Simulation summary

According to GFN1-xTB (tight binding), CuPt-ordered In2PAs (R3m) (+0.5% uniaxial strain along [0001]) (remark: without LO-TO splitting) has a highest zone-center phonon of 326 cm⁻¹.
At the rev-vdW-DF2 level, PdCo7 (Fmmm) shows a magnetic moment of 1.47 μB per atom.
At the PET-MAD-S 1.6 (machine-learned potential) level, TiW (Cmmm) (+2.4% uniaxial strain along [001]) (remark: without LO-TO splitting) shows a highest zone-center phonon of 217 cm⁻¹.
At the PBE level, Zr4S3Se3Te2 (Pm) shows a density of states within about 0.4 eV of the Fermi level of 0.214 states/eV per atom.
At the PBEsol level, Sn3P4 (I-43d) (at 20 GPa) shows a density of states within about 0.4 eV of the Fermi level of 0.526 states/eV per atom.
At the PET-OMAD-S (machine-learned potential) level, PdAuCu2Sn2 (Cmmm) shows a bulk modulus of 112 GPa.
According to PBEsol, SnZnSi2O6 (C2/c) has a calculated band gap of 3.16 eV.
At the AM05 level, Pb2HfTiO6 (P4mm) shows a hole mass (harmonic mean over directions) of 0.550 m_e.
At the revPBE level, SrCaVO4 (I4mm) (-1.6% uniaxial strain along [001]) shows a magnetic moment of 0.12 μB per atom.
According to PET-MAD-S 1.6 (machine-learned potential), SnGe2Te3 (P3m1) has an elastic constant C44 of 29.18 GPa, a Poisson's ratio (Hill average) of 0.195, a longitudinal speed of sound in a polycrystal of 2.994 km/s, a transverse speed of sound in a polycrystal of 1.843 km/s and an elastic Debye temperature of 195.6 K.
At the PBE+D3 level, HAsO3 (R-3) shows a formation energy of -0.69 eV per atom.
According to HSE06, Ga2TeSe (P-6m2) (-1% uniaxial strain along [11-20]) has a calculated smallest direct gap of 0.985 eV. When GaTe0.5Se0.5 (alloy, monoclinic, C2/m) is measured, the band gap is 1.8 eV (nanostructure, photoluminescence).